Computed values

DFT-PBE run on InGa2Sb2As (space group Imm2) finished: volume = 30 Å³ per atom
DFT-PBE run on corundum-type Ta2Mg4O9 finished: volume = 11 Å³ per atom [measured: volume 10.82 Å³/atom (diffraction)]
PET-OMAD-S (machine-learned potential) run on TaScO4 (space group P2/c, no. 13), under an applied pressure of 10 GPa finished: volume = 11 Å³ per atom
revPBE run on HfSi2O6 (space group C222, no. 21) finished: volume = 17 Å³ per atom
DFT (r2SCAN) run on NbN (space group P6_3mc, no. 186) finished: volume = 13 Å³ per atom [measured: NbN (Fm-3m): volume 10.50 Å³/atom (diffraction)]
DFT-PBEsol run on ordered PbHf0.5Zr0.5O3 (space group P4/mmm, no. 123), under an applied pressure of 4 GPa finished: volume = 14 Å³ per atom
DFT (LDA) run on Al4NiRhRu2 (space group R-3m, no. 166) finished: volume = 13 Å³ per atom
DFT (r2SCAN) run on PbTlMg10 (space group C2, no. 5) finished: volume = 23 Å³ per atom
DFT-PBE run on Fe3Pt3PdNi5 (space group Pm), +1.5% uniaxial strain along [100] finished: volume = 13 Å³ per atom
DFT-PBEsol run on Ti3Ca2BaO9 (space group Cmmm, no. 65) finished: volume = 12 Å³ per atom
WC run on TeO3 (space group R-3c), at 15 GPa finished: volume = 10 Å³ per atom [measured: TeO3 (R-3c) at ambient pressure: volume 11.35 Å³/atom (diffraction)]
DFT-PBEsol run on BiNaSSe (space group I4_1md, no. 109), (110) in-plane biaxial strain of -1.5% finished: volume = 24 Å³ per atom
PBE+D3(BJ) run on ordered Zr0.5Ti0.5Se2 (space group P2/m, no. 10) finished: volume = 22 Å³ per atom [measured: volume 23.13 Å³/atom (diffraction)]
DFT (r2SCAN) run on CrNaSe2 (space group R-3m, no. 166), (0001) in-plane biaxial strain of +2% finished: volume = 21 Å³ per atom [measured: unstrained CrNaSe2 (R-3m): volume 20.34 Å³/atom (4 K, diffraction)]
DFT-PBEsol run on zinc-blende ZnSe (space group F-43m, no. 216), (110) in-plane biaxial strain of -0.75% finished: volume = 22 Å³ per atom [measured: unstrained ZnSe (F-43m): volume 22.76 Å³/atom (diffraction)]
Tersoff (force field) run on 8H-SiC (space group P6_3mc, no. 186), (0001) in-plane biaxial strain of +3% finished: volume = 11 Å³ per atom [measured: unstrained SiC (8-layer polytype, P63mc): volume 10.34 Å³/atom (diffraction)]